First-principles data

Compound, Space group, Case, Theory, Remark, Result, measured
L21 MnCo₂Ge, -, "Ni substitutional on Co (Ni_Co), 12.5% Ni substitution", vdW-DF-C09, -, DOS within ~0.4 eV of E_F 0.510 states/eV per atom; total spin magnetic moment of the cell 20.23 μ_B; maximum local spin moment 3.040 μ_B, -
ordered Ta₀.₅Nb₀.₅Tc, -, "slab model of the (110) surface, roughly 9 Å in thickness, outermost Ta sites occupied by Zr", rev-vdW-DF2, -, DOS within ~0.2 eV of E_F 0.948 states/eV per atom, -
HfSe₂, P6₃/mmc, -, LDA, doubtful, DOS within ~0.2 eV of E_F 0.187 states/eV per atom, -
WMoSi4, C2/m, -, GGA-PBEsol, -, minimum distance between any two atoms 2.588 Å, -
PbCdSeS, I-4m2, -, GGA-PBE, -, theoretical energy band gap 0.00 eV, -
ordered InSe₀.₇₅S₀.₂₅, Cm, "ultrathin sheet, 1-layer slab", HSE06@PBE, doubtful, ionization energy 6.45 eV, -
Sr2HfZrO6, I4/m, "(100) surface, 8.6 Å film", HSE06@PBE, -, theoretical energy band gap 5.27 eV, -
Co2NiSi6, I4/mmm, -, LDA, -, DOS within ~0.2 eV of E_F 0.249 states/eV per atom, -
Cu₄BiAsP₂S₄, Pm, -, GGA-PBE, doubtful: it includes the strain energy of another functional's geometry, E_form -0.14 eV per atom, -
Sn₂BiSb₃Te₈, Pm, "ultrathin sheet, 2-layer-thick film", LDA, -, E_vac − E_CBM 4.54 eV, -
In₂GaAs₂Sb, P3m1, "(11-20) facet, 4.4 Å thick", GGA-PBE, -, E_surf 0.29 J/m², -
GaS, -, "As substitutional on S (As_S) in a sheet, +1.2% in-plane biaxial strain, 12.5% As doping", AM05, doubtful, E_vac − E_CBM 5.44 eV, -
Y2O3, R-3c, "(0001) surface, 7.6 Å film", HSE06@PBE, -, ionization energy 5.23 eV, -
ordered GaP₀.₆As₀.₄, R3m, "(11-20) facet, 4.0 Å thick", GGA-PBE, -, ionization energy 5.44 eV, -
ordered ZnS₀.₇₅Se₀.₂₅, P3m1, "(11-20) facet, 9.5 Å thick", LDA, -, avg. NN distance r_NN 2.273 Å; z_max − z_min of the slab's atomic positions 8.236 Å; minimum distance between any two atoms 2.211 Å, -
WGeSi, I4mm, "(100) surface, 8.1 Å film", SevenNet-l3i5 (machine-learned potential), -, E_surf 2.32 J/m², -
ZrSnTe4, P-3m1, "Al substituting for Sn, 1 in 4", rVV10, -, substitution energy -0.55 eV, -
Cd2ZnTe3, P3m1, "Ga substituting for Zn, 1 in 4", GGA-PBE, -, unit cell dimension a 4.617 Å; cell length c 11.25 Å; mean dopant–neighbour distance over the 4 closest atoms 2.849 Å; lattice volume change on a per-atom basis 1.661 %, -
W4Ag, I4/mmm, -, EAM (force field), -, second-order elastic constant C44 141.0 GPa, -
TiSnS₄, C2/m, "ultrathin sheet, 1-layer slab", LDA, -, DOS within ~0.2 eV of E_F 0.156 states/eV per atom, -
chalcopyrite CuGaSe₂, I-42d, -, PBE+D3(BJ), doubtful: it includes the strain energy of another functional's geometry, E_form -0.45 eV per atom, "formation enthalpy -316.6 kJ/mol, or -0.8203 eV/atom"
Mo₂SSe₂Te, P3m1, -, optB88-vdW, -, theoretical max. energy gap near E_F 0.363 eV; theoretical energy separation between the highest filled and lowest empty states 0.363 eV, -
NaCr₂S₄, P2/m, "(110) facet, 11.9 Å thick", GGA-PBE, -, DOS within ~0.2 eV of E_F 0.380 states/eV per atom; spin polarization near the Fermi level 99.98 %; maximum local spin moment 2.543 μ_B, -
omega-Zr, P6/mmm, -, r²SCAN, -, unit cell dimension a 5.038 Å; cell length c 3.159 Å; ρ_calc 6.546 g/cm3; avg. NN distance r_NN 2.992 Å; minimum distance between any two atoms 2.908 Å, "a = 5.04, c = 3.132 Å (synchrotron X-ray diffraction), density 6.59 g/cm³ (ω)"